We ran mBEEF on Ba<sub>2</sub>Mg<sub>3</sub>Si (No. 166) and found that its energy of formation is -0.11 eV/atom. We ran DFT-LDA on SrCaSSe (R3m) and found that its volume is 25.0 Å³/atom. We ran HSE12s on ZrTi<sub>2</sub>Se<sub>6</sub> (No. 164) (uniaxial strain ∥ [1-100]: -3.6%) and found that its calculated band gap is 0.00 eV. We ran r²SCAN+rVV10 on MoGaOBr4 (C2) and found that its net moment is 0.14 μB/atom. We ran GGA-PBEsol on TiCr3Al2 (P4/mmm) and found that its lowest optical phonon at the zone centre (negative if imaginary) is 157.1 cm⁻¹. We ran GGA-PBEsol on LiCa<sub>2</sub>NS (No. 123) and found that its mean electron mass is 0.35 m_e. When K<sub>2</sub>ZnCdSTe<sub>2</sub> (No. 8) is calculated with GGA-PBEsol, the longitudinal speed of sound in a polycrystal is 2.817 km/s, the transverse speed of sound in a polycrystal is 1.478 km/s and the elastic Debye temperature is 157.1 K. We ran HSE03+SOC on HfTaCSb (No. 187) and found that its density of states within about 0.2 eV of the Fermi level is 0.302 states/eV per atom. We ran GGA-PBEsol on Ti<sub>4</sub>AlC<sub>2</sub>Se (No. 187) and found that its energy of formation is -0.96 eV/atom. We ran TASK on MgHgZn<sub>2</sub>Se<sub>4</sub> (No. 115) and found that its calculated smallest direct gap is 1.994 eV. When SrRhSi<sub>6</sub> (No. 123) is calculated with PET-MAD-S 1.6 (machine-learned potential), the elastic constant C44 is 55.01 GPa, the Poisson's ratio (Hill average) is 0.299, the longitudinal speed of sound in a polycrystal is 6.082 km/s, the transverse speed of sound in a polycrystal is 3.253 km/s and the elastic Debye temperature is 420.0 K. We ran GGA-PBEsol on LaLi<sub>4</sub>In (No. 65) and found that its energy of formation is -0.14 eV/atom. When Ti<sub>2</sub>Fe<sub>3</sub>P<sub>2</sub> (No. 160) is calculated with r²SCAN0+SOC, the calculated smallest direct gap is 2.881 eV. We ran GGA-PBEsol on RbNa<sub>2</sub>SbO<sub>4</sub> (No. 121) (biaxially strained by +3% in the (001) plane, cell otherwise fixed) and found that its energy relative to the unstrained cell is 9.297 meV/atom and its mean in-plane stress, positive in tension is 2.891 GPa. When TiIrPt (No. 194) is calculated with GGA-PBEsol (remark: without LO-TO splitting), the top optical phonon is 279 cm-1. We ran GGA-PBEsol on Zn3SSeTe (Cm, no. 8) and found that its volume is 22.9 Å³/atom. When Ni<sub>2</sub>SnSb (No. 187) ((0001) plane strained biaxially by -1.2%) is calculated with r²SCAN, the resistivity times mean free path, ρλ (in the basal plane) is 8.280 10⁻¹⁶ Ω m², the resistivity times mean free path, ρλ (along c) is 14.09 10⁻¹⁶ Ω m², the energy relative to the unstrained cell is 2.864 meV/atom and the mean in-plane stress, positive in tension is -2.236 GPa. When SrYGa (No. 139) is calculated with HSE, the volume is 32.8 Å³/atom. We ran DD-r²SCANH on MgZn<sub>2</sub>S<sub>3</sub> (No. 156) and found that its calculated band gap is 4.17 eV. We ran HSE on SrMg2As2 (P-3m1) and found that its calculated band gap is 1.96 eV. When zinc germanium nitride (No. 122) ((001) plane strained biaxially by +0.5%) is calculated with PBEsol on HSE06 bands with spin–orbit coupling, the electron mobility at 300 K (mean over directions) is 1112 cm²/(V s), the electron mobility at 300 K (in the strained plane, on average) is 1078 cm²/(V s), the electron mobility at 300 K (normal to the strained plane) is 1179 cm²/(V s), the hole mobility at 300 K (mean over directions) is 105.2 cm²/(V s), the hole mobility at 300 K (in the strained plane, on average) is 80.50 cm²/(V s) and the hole mobility at 300 K (normal to the strained plane) is 154.6 cm²/(V s). When ZnGeN2 (phase not stated) is measured, the electron mobility is 17 cm²/(V s) (298 K, Hall mobility, highest among MOCVD films on sapphire, unintentional n-type 2e18-2e19 cm-3). We ran PET-MAD-S 1.6 (machine-learned potential) on HfAu<sub>4</sub>Al (No. 65) and found that its energy of formation is -0.47 eV/atom. We ran HSE on Be3ZnS2Se2 (R3m) (-3% biaxial strain in the (0001) plane) and found that its calculated smallest direct gap is 3.393 eV. When B2 magnesium oxide is calculated with AM05 (remark: doubtful: it includes the strain energy of another functional's geometry), the energy relative to the P63/mmc structure is 678.9 meV/atom. When Sc2InY3N6 (P-3m1) is calculated with GGA-PBEsol, the energy of formation is -1.58 eV/atom. When Ni3Si (Pm-3m) (+2.25% shear strain between [110] and [001]) is calculated with HSE, the lowest optical phonon at the zone centre (negative if imaginary) is 197.1 cm⁻¹. We ran HISS+SOC on SrMg<sub>2</sub>InSn (No. 107) (+1.8% [110]/[001] shear strain) and found that its density of states within about 0.2 eV of the Fermi level is 0.204 states/eV per atom, its energy relative to the unstrained cell is 1.019 meV/atom and its shear stress is 0.645 GPa. We ran SevenNet-0 (machine-learned potential) on La<sub>4</sub>P<sub>3</sub>Se (No. 139) and found that its energy of formation is -1.74 eV/atom. When MgHg<sub>4</sub>STe<sub>4</sub> (No. 44) (-3% uniaxial deformation along [001], cell otherwise fixed) is calculated with HSE, the calculated smallest direct gap is 0.406 eV, the energy relative to the unstrained cell is 4.920 meV/atom and the uniaxial stress, positive in tension is -1.630 GPa. When Zn<sub>4</sub>SSe<sub>2</sub>Te (No. 25) (+3.6% [100]/[010] shear strain) is calculated with DFT-LDA, the lowest optical phonon at the zone centre (negative if imaginary) is 47.93 cm⁻¹. We ran r²SCAN on NiPt (Pm-3m) and found that its density of states within about 0.2 eV of the Fermi level is 1.502 states/eV per atom. When strontium hafnate (No. 63) (biaxially strained by +3% in the (010) plane, cell otherwise fixed) is calculated with r²SCAN, the calculated smallest direct gap is 4.358 eV. In the lab, SrHfO3 (Pnma) shows a band gap of 6.1 eV (film, spectroscopic ellipsometry).